Simulation summary

Crystal  Symmetry  Theory  Remark  Result  experiment
KFe(CN)3  R3m, #160  r2SCAN  -  calculated bandgap energy 2.66 eV  -
Sr2Co2O5  Cc  r2SCAN  -  volume per atom 13.4 Å3/atom  Sr2Co2O5 (Ima2): volume = 13.36 Å³/atom (diffraction)
KLaO2  P6_3/mmc, #194  HSE06  -  calculated bandgap energy 4.69 eV  -
CoCrO(AsO4)  C2/c, #15  a study of an altermagnet's splitting in HSE06 (with r2SCAN+U's k-mesh correction)  from a coarse k-mesh  HSE06 mean altermagnetic band splitting 0.079 eV  -